DFT results

TiNbC2 (P4/mmm), on the lattice of ZrTiC2 by DFT-LDA → near-Fermi-level density of states (DOS, window half-width ≈ 0.2 eV) 0.341 states/eV per atom, mean magnitude of the group velocity on the Fermi surface 5.999 10⁵ m/s
Sn4Cu (Ccce), -1% uniaxial strain along [010] by PET-MAD-S 1.6 (machine-learned potential) (remark: doubtful) → E_strained − E_unstrained 0.687 meV per atom, uniaxial tensile stress (negative in compression) -0.840 GPa
AuRbF6 (R-3m) by GGA-PBEsol → Debye characteristic temperature from elastic data 141.0 K
Li5PS (P4/mmm), -0.8% uniaxial strain along [001] by GGA-PBEsol → cell volume per atom 13.8 Å3/atom
In4As3Sb (R3m) by rev-vdW-DF2 (remark: without LO-TO splitting) → ω_max(Γ) 205 cm⁻¹
AuBa2P (Fm-3m), +1.5% biaxial strain in the (111) plane, other dimensions held by GGA-PBEsol (remark: doubtful) → total (electronic + ionic) dielectric constant 39.8
AlTlZnSe3Te (P1), -0.5% biaxial strain in the (001) plane by HSE → unit cell dimension a 5.688 Å, unit cell dimension b 5.713 Å, c lattice constant 7.123 Å, density 5.625 g/cc, mean nearest-neighbor separation 2.490 Å, minimum first-shell coordination distance d_min of Se 2.405 Å
L10 FePt (P4/mmm) by OFR2 → cell volume per atom 13.5 Å3/atom [experimental value: volume = 13.80 Å³/atom (diffraction)]
WSTe (P-6m2) by HSE06+D3(BJ) (remark: without LO-TO splitting) → ω_max(Γ) 436 cm⁻¹
HgMgO2 (R-3m) by MS0 → directional harmonic mean hole mass ⟨1/m_h*⟩⁻¹ 1.396 m0
BiCdSrF (P4/nmm), +2% uniaxial strain along [110], other dimensions held by GGA-PBEsol → E_strained − E_unstrained 2.006 meV per atom, uniaxial tensile stress (negative in compression) 1.310 GPa
Nb3Mo5 (Cmmm) by DFT-LDA → cell volume per atom 15.9 Å3/atom
AgSrI6 (P-1) by PET-OMAD-S (machine-learned potential) → Debye characteristic temperature from elastic data 89.59 K
Zn2Be3S5 (R3m) by r2SCAN+D3(BJ)-ATM → one-third of the trace of the high-frequency dielectric tensor 5.134, directionally averaged long-wavelength refractive index 2.266, extraordinary minus ordinary refractive index 0.022
K4H4Te3S (P1) by PET-MAD-S 1.6+D3(BJ) (machine-learned potential) → cell volume per atom 26.5 Å3/atom
Al9Y2Sr (R-3m) by DFT-LDA → near-Fermi-level density of states (DOS, window half-width ≈ 0.4 eV) 0.460 states/eV per atom
SrNiAuZn2 (Cmcm) by BLYP → near-Fermi-level density of states (DOS, window half-width ≈ 0.4 eV) 0.519 states/eV per atom, highest Γ-point phonon frequency of the simulation cell 214.1 cm⁻¹
CdMg3O4 (Cmmm), at 10 GPa by HSE → calculated band gap 4.16 eV
ZnCd4S4Se (R3m), +3.6% biaxial strain in the (0001) plane by r²SCAN → cell volume per atom 25.9 Å3/atom
Sr3CaGa2 (P4/mmm) by BEEF-vdW → near-Fermi-level density of states (DOS, window half-width ≈ 0.2 eV) 0.811 states/eV per atom
GaAlAu2Mg2 (P-4m2) by RPA@r2SCAN → ΔE_mix vs. F-43m MgAuGa and F-43m MgAuAl 2.793 meV per atom
InAt3 (C2/m) by vdW-DF-cx (remark: doubtful: it includes the strain energy of another functional's geometry) → formation energy -0.50 eV/atom
Li2Pd3O4 (Immm) by HISS → directional harmonic mean hole mass ⟨1/m_h*⟩⁻¹ 0.632 m0, highest Γ-point phonon frequency of the simulation cell 679.8 cm⁻¹
ZnCd3S4 (P-43m) by r²SCAN → lowest zone-center optical phonon frequency (negative if imaginary) 54.50 cm⁻¹, orientation-averaged phonon thermal conductivity at 300 K 11.06 W/(m·K), κ_l,avg (300 K, no isotope scattering) 11.70 W/(m·K)